Calculated properties

Formula, Symmetry, System, Method, Remark, Result, experiment
cubic chromium monosilicide, F-43m, -, AM05, -, maximum site-projected spin moment 2.170 μ_B; total energy with respect to the P213 structure 1610 meV/atom, -
Sr2CoSe3O9, P-1, -, r2SCAN meta-GGA, -, maximum site-projected spin moment 2.690 μ_B, -
Cr2PbGeI2, -, "sheet, +1% biaxial strain in its plane", DFT (PBE), -, maximum site-projected spin moment 3.928 μ_B; energy relative to the unstrained structure 0.574 meV/atom; avg. in-plane σ_2D (tension > 0) 0.596 N/m, -
Zr2V3N5, R-3m, -, DFT (PBEsol), -, maximum site-projected spin moment 0.000 μ_B, -
orthorhombic Ba2La2Cr4O11 (barium lanthanum chromium oxide), Cmmm, -, r2SCAN meta-GGA, -, maximum site-projected spin moment 2.790 μ_B, -
Ba3Mn2O8, R-3m, -, WC, -, maximum site-projected spin moment 1.546 μ_B, -
orthorhombic Ca-Mg-Mn compound Ca2MgMn3, Ama2, -, DFT (PBE), -, maximum site-projected spin moment 3.570 μ_B, -
double perovskite Ba2NiMoO6, -, at 4.5 gigapascals, DFT (PBEsol), -, maximum site-projected spin moment 1.596 μ_B, "Ba2NiMoO6 (Fm-3m) at ambient pressure: ordered moment = 2.04 μB (for Ni, neutron powder diffraction)"
tetragonal chromium vanadate, P-421m, -, PBEsol+U, -, maximum site-projected spin moment 2.786 μ_B, "CrVO4 (Cmcm): ordered moment = 2.1 μB (powder, for Cr, 4.2 K, low-resolution neutron diffraction)"
tetragonal Li-Eu-Sn compound LiEu2Sn7, P-4m2, -, PBE+U, -, maximum site-projected spin moment 6.760 μ_B, -
monoclinic Cr11MnAs7 (chromium manganese arsenide), Pm, -, DFT (PBE), -, maximum site-projected spin moment 2.820 μ_B, -
Na2MgCoF6, P4/mmm, -, PBE+U, -, maximum site-projected spin moment 2.750 μ_B, -
orthorhombic chromium niobate, Cmcm, -, r2SCAN meta-GGA, -, maximum site-projected spin moment 2.854 μ_B, -
monoclinic HfTi2VO8 (hafnium titanium vanadium oxide), Pm, +2.4% uniaxial deformation along [100], r2SCAN meta-GGA, -, maximum site-projected spin moment 0.786 μ_B; energy relative to the unstrained structure 2.982 meV/atom; uniaxial stress σ (positive in tension) 3.789 GPa, -
monoclinic ZnMnF5 (zinc manganese fluoride), C2/c, -, r2SCAN meta-GGA, -, maximum site-projected spin moment 3.750 μ_B, -
CdCl2-type cobalt chloride, R-3m, -1.6% uniaxial deformation along [11-20], r²SCAN+rVV10, -, maximum site-projected spin moment 2.613 μ_B, "unstrained CoCl2 (rhombohedral, R-3m): ordered moment = 3.1 μB (for Co, neutron diffraction)"
NaV11O17, Cm, -, PBE+U, -, maximum site-projected spin moment 1.910 μ_B, -
rhombohedral chromia, R-3c, (0001)-plane biaxial strain: +0.5%, LAK, -, maximum site-projected spin moment 2.775 μ_B, "unstrained Cr2O3 (corundum, R-3c): ordered moment = 2.8 μB (for Cr, neutron diffraction)"
monoclinic iron phosphorus trisulfide, C2/m, (001)-plane biaxial strain: +1.2%, DFT-LDA, not the ground state; doubtful: it relaxed to a cell whose proportions differ from the given one's by over 8%, maximum site-projected spin moment 0.000 μ_B; mean biaxial stress (tension positive) 2.067 GPa, "unstrained FePS3 (monoclinic layered, C2/m): ordered moment = 4.52 μB (single crystal, for Fe, 2 K, single-crystal neutron diffraction)"
Lu2Ni3B2C4, Cmmm, -, DFT (PBE), -, maximum site-projected spin moment 0.000 μ_B, -
tetragonal MgMn2F8 (magnesium manganese fluoride), I422, -, PBE+U, -, maximum site-projected spin moment 3.850 μ_B, -
orthorhombic HfMn4P2 (hafnium manganese phosphide), Pmn21, -, DFT (PBE), -, maximum site-projected spin moment 1.000 μ_B, -
Sr3HfMn2O9, P-3m1, -, r2SCAN meta-GGA, -, maximum site-projected spin moment 2.810 μ_B, -
Pb2FeTaO6, Fm-3m, +2% uniaxial strain along [111], r²SCAN0, not the ground state, maximum site-projected spin moment 4.316 μ_B, "unstrained Pb2FeTaO6 (alloy, R3m): ordered moment = 3.08 μB (for Fe, 10 K, neutron powder diffraction)"